Calculated properties

Compound, Symmetry, Case, Theory, Remark, Result, measured
MgCdZn2Te4, "R3m, no. 160", "(11-20) facet, thickness t = 4.4 Å", GGA-PBEsol, -, calculated min. direct gap 2.384 eV, -
In2AlP3, C2221, "neutral In-on-Al antisite, 24-atom cell, from the pure elements", PBEsol+D3(BJ), doubtful: it includes the strain energy of another functional's geometry, E_form 0.72 eV, -
Sc3RhGa3Si2, "P31m, no. 157", -, r²SCAN+D3(BJ)-ATM, -, "near-Fermi-level density of states (DOS, window half-width ≈ 0.4 eV) 0.304 states/eV per atom", -
CsPbInCl6, "P312, no. 149", -, HSE, -, a 7.216 angstrom; unit-cell parameter c 7.543 angstrom, -
BaLa2ZnO5, "I4/mcm, no. 140", -, HSE, -, calculated widest gap in the density of states around EF 4.666 eV; calculated energy separation between the highest filled and lowest empty states 4.666 eV, "optical gap = 4.7 eV (roughly, from a Tauc plot for an indirect gap, at an unstated temperature, by diffuse reflectance, on a powder)"
Hf3Ge3N8, "C2, no. 5", "silicon substituting for germanium (site 1 of 2), on 1 of 6 sublattice sites", r²SCAN, -, substitution energy E_sub -1.94 eV, -
Cd2SnSiP4, "I-4, no. 82", -, GGA-PBEsol, -, directional harmonic mean hole mass ⟨1/mh*⟩⁻¹ 0.294 mₑ; arithmetic mean of the Voigt and Reuss shear moduli 34.26 GPa; Young's modulus (Voigt–Reuss–Hill average) 88.86 GPa; elastic tensor component C11 105.5 GPa; elastic tensor component C12 55.87 GPa, -
Ti2WB2, "P4/mbm, no. 127", "(100) facet, thickness t = 9.0 Å", LDA, doubtful: it includes the strain energy of another functional's geometry, surface energy 3.81 J m⁻², -
Mg2ScAu4Al, "R-3m, no. 166", "neutral gold on the aluminum site, relative to the pure elements, supercell of 32 atoms", PET-MAD-S 1.6 (machine-learned potential), -, E_form 0.32 eV, -
InGa6P7, R3, "neutral P vacancy (site 3 of 3), 28-atom cell", r²SCAN+D3(BJ)-ATM, -, net spin magnetization integrated over the cell 1 μ_B; max. atomic spin moment ms 0.081 μ_B, -
Ca3Mg8La, R3m, "neutral Ca interstitial, 48-atom cell", r²SCAN, -, largest displacement magnitude among host-lattice atoms 0.970 angstrom, -
GaAlTeS, "P3m1, no. 156", -, HSE06+D3(BJ), -, calculated widest gap in the density of states around EF 1.430 eV; calculated energy separation between the highest filled and lowest empty states 1.430 eV, -
ScInGaN3, "C2, no. 5", "neutral gallium on the indium site (site 1 of 2), supercell size: 48 atoms", r²SCAN, -, mean radial shift ⟨Δr⟩ of the defect's first neighbours (negative if inward) -0.079 angstrom; largest displacement magnitude among host-lattice atoms 0.142 angstrom, -
RuRhAl12, "Amm2, no. 38", "neutral aluminum vacancy (next to 9 Al, 1 Rh and 1 Ru), relative to the pure elements, supercell of 28 atoms", r²SCAN, doubtful: it includes the strain energy of another functional's geometry, E_form 0.76 eV, -
TiTa5W6, "Immm, no. 71", "(001) facet, thickness t = 13.6 Å", HSE, -, work function Φ 4.98 eV, -
Ta3TiC4, I4/mmm, -, GGA-PBEsol, -, volume per atom 10.7 Å³/atom, -
Ti4InN2S, "P-6m2, no. 187", "thallium substituting for indium, on 1 of 4 sublattice sites", LDA, -, "near-Fermi-level density of states (DOS, window half-width ≈ 0.4 eV) 0.503 states/eV per atom", -
RhPd3As8, "R-3, no. 148", "platinum substituting for palladium, on 1 of 6 sublattice sites", HSE, -, "near-Fermi-level density of states (DOS, window half-width ≈ 0.4 eV) 0.252 states/eV per atom", -
Ca2NbPt3Ge4, C222, "In substituting for Ge (site 3 of 3), 1 in 12", r²SCAN, -, "near-Fermi-level density of states (DOS, window half-width ≈ 0.4 eV) 0.441 states/eV per atom", -
Hf3Ge2, "P4/mbm, no. 127", "rhodium substituting for germanium, on 1 of 12 sublattice sites", GGA-PBEsol, -, "near-Fermi-level density of states (DOS, window half-width ≈ 0.4 eV) 0.704 states/eV per atom", -
Ni5Si, "Cmmm, no. 65", "neutral nickel vacancy (site 3 of 3), supercell size: 36 atoms", r²SCAN, doubtful, net spin magnetization integrated over the cell 10.38 μ_B, -
CaPd4In2, I4/mcm, "(100) surface, 7.9 Å film", HISS, doubtful: it includes the strain energy of another functional's geometry, surface energy 1.17 J m⁻², -
TaMnGe, "P-62m, no. 189", -, r²SCAN, doubtful, E_form -0.32 eV per atom, -
Ba2InPbP, -, "(010) slab, thickness ≈ 10 Å, indices referred to the ordered cell", HSE, -, calculated min. direct gap 0.465 eV, -
LaV2Si2C, "P4/mmm, no. 123", "aluminum substituting for silicon, on 1 of 8 sublattice sites", HSE, -, substitution energy E_sub 0.76 eV, -
Zr10In3Bi3, "P-62m, no. 189", "neutral zirconium vacancy (8-fold site), relative to the pure elements, supercell of 32 atoms", r²SCAN+SOC, doubtful: it includes the strain energy of another functional's geometry, E_form 1.65 eV, -
Mn2Ni5Ge, "Pbam, no. 55", "cobalt substituting for nickel (site 3 of 3), on 1 of 20 sublattice sites", MVS, -, "near-Fermi-level density of states (DOS, window half-width ≈ 0.4 eV) 0.493 states/eV per atom; spin polarisation in the vicinity of the Fermi level -25.51 %; net spin magnetization integrated over the cell 41.56 μ_B; max. atomic spin moment ms 3.635 μ_B", -
YInSe3, R3m, -, PET-MAD-S 1.6+D3(BJ) (machine-learned potential), -, lowest ω_opt(Γ) (< 0 if imaginary) 31.21 cm-1, -
Ti3Ni4Si4, "C2/m, no. 12", "zirconium substituting for titanium (6-fold site), on 1 of 9 sublattice sites", GGA-PBEsol, -, calculated energy separation between the highest filled and lowest empty states 0.000 eV, -
BeCu2SiTe4, "I-42m, no. 121", -, PET-OMAD-S (machine-learned potential), -, E_form -0.10 eV per atom, -
TiRhP, "F-43m, no. 216", -, DD-RSH-CAM, -, calculated bandgap 1.58 eV, -
CsTlCu2Cl4, "I222, no. 23", -, GGA-PBEsol, -, volume per atom 29.6 Å³/atom, -